Calculations on Zr3PbCaSrO9 (Pnma) with r2SCAN (remark: with spin-orbit coupling) yield a formation energy with respect to competing phases of 33 meV atom⁻¹.
Calculations on Cr2Co4O9 (P-3c1) with HSE06 yield a calculated E_g (direct) of 3.43 eV.
Measurements on MnCaO3 (Pnma) find a band gap of 1.55 eV (onset of optical conductivity). With r2SCANh, we obtain for perovskite MnCaO3 (Pnma) a calculated E_g (direct) of 2.44 eV, a mass density of 4.68 g/cm^3 and a formation energy with respect to competing phases of 9 meV atom⁻¹.
With r2SCAN, we obtain for the (30-31) Nb2Ta5 surface (P6/mmm) a surface energy per unit area of 2.50 J/m².
Calculations on SnBeO3 (Cmcm) with r2SCAN yield a V/N of 10.7 Å³/atom.
Calculations on RhIrSe3 (R-3) (no spin) with r2SCAN+rVV10 yield a V/N of 18.9 Å³/atom.
Calculations on Ta4Pb3O13 (R3m) (temperature: 300) with Boltzmann equation in PET-MAD, on a structure that the potential relaxed and DFT didn't yield a proportion of lattice thermal conductivity due to interband phonon tunnelling at 300 K (Boltzmann transport, machine-learned interatomic potential) of 32.57 %, a four-phonon scattering fraction for heat-carrying phonons at 300 K (BTE, MLIP) of 10.5 %, a phonon MFP at 50% of cumulative κ_L at 300 K from the Boltzmann transport equation with an MLIP of 3.0 nm, a κ_L along a at 300 K (MLIP, BTE) of 2.07 W/mK, a κ_L along b at 300 K (BTE, MLIP) of 2.07 W/mK and a lattice thermal conductivity along [001] at 300 K obtained by solving the BTE with MLIP force constants of 2.25 W/mK.
With r2SCAN+U, we obtain for MoBi2O6 (Pca21) a ΔH_f of -1.72 eV atom⁻¹.
With r2SCAN, we obtain for the (210) NaB12 surface (Fm-3m) a surface energy per unit area of 1.78 J/m².
Calculations on BaCaO4 (P-1) with PBE0 yield a V/N of 15.1 Å³/atom.
With a learned potential, on a structure that the potential relaxed and DFT didn't, we obtain for GeTe3 (P4/mmm) a volume of the MLFF-optimized structure without DFT optimization of 28.91 Å³/atom, a formation energy from a machine-learning potential on its own relaxed structure without DFT relaxation of 0.061 eV atom⁻¹ and a ML-potential decomposition energy (negative if stable, structure relaxed by the potential and not by DFT) of 100 meV atom⁻¹.
With r2SCAN+U, we obtain for Cu8La3Ca5O16 (P4/mmm) a mass density of 5.74 g/cm^3, a formation energy with respect to competing phases of 71 meV atom⁻¹ and a Fermi-level density of states of 0.14 per eV per atom.
In the lab, W2ZrO8 (cubic, ordered, P213) shows a density of 5.0345 g/cm³ (0.3 K). With r2SCAN, we obtain for W2ZrO8 (P-3m1) a mass density of 5.29 g/cm^3, a formation energy with respect to competing phases of 52 meV atom⁻¹ and an energy of cohesion of 6.68 eV atom⁻¹.
With r2SCAN+rVV10, we obtain for rock-salt LaTe a magnetization M of 0.00 μB/atom.
Calculations on the (11-1) surface of CuAuO2 (P21/c) with r2SCAN+U yield a surface energy per unit area of 0.80 J/m².
Calculations on Y2BiTe3 (P-4m2) with r2SCAN+rVV10 yield a ΔH_f of -1.30 eV atom⁻¹.
With r2SCAN+D4, we obtain for C2H6B2F2 (P-1) a V/N of 9.6 Å³/atom.
With r2SCAN, we obtain for CaBaSi4 (I-4m2) a ΔH_f of -0.37 eV atom⁻¹.
Calculations on CuSeF (P-1) with r2SCAN yield a calculated VBM–CBM gap of 0.00 eV.
With r2SCAN, we obtain for Gd2Po2O7 (Fd-3m) a V/N of 14.9 Å³/atom.
Calculations on Ti2Ag3NaSe6 (P31m) with r2SCAN+rVV10 yield a V/N of 22.8 Å³/atom.
With r2SCAN+U, we obtain for V6Zn4Ca5O24 (I4122) a mass density of 4.00 g/cm^3 and a formation energy with respect to competing phases of -8 meV atom⁻¹.
Experimentally, Tl2O (R-3m) has a volume of 22.51 Å³/atom (diffraction). Calculations on Tl2O (R-3m) with r2SCAN+rVV10 yield a V/N of 22.6 Å³/atom.
Calculations on AlInAg2K4As4 (C2/m) (temperature: 300) with Boltzmann equation in PET-MAD, on a structure that the potential relaxed and DFT didn't yield a proportion of lattice thermal conductivity due to interband phonon tunnelling at 300 K (Boltzmann transport, machine-learned interatomic potential) of 27.00 %, a four-phonon scattering fraction for heat-carrying phonons at 300 K (BTE, MLIP) of 14.0 %, a phonon MFP at 50% of cumulative κ_L at 300 K from the Boltzmann transport equation with an MLIP of 14.4 nm, a κ_L along a at 300 K (MLIP, BTE) of 0.51 W/mK, a κ_L along b at 300 K (BTE, MLIP) of 0.87 W/mK and a lattice thermal conductivity along [001] at 300 K obtained by solving the BTE with MLIP force constants of 0.51 W/mK.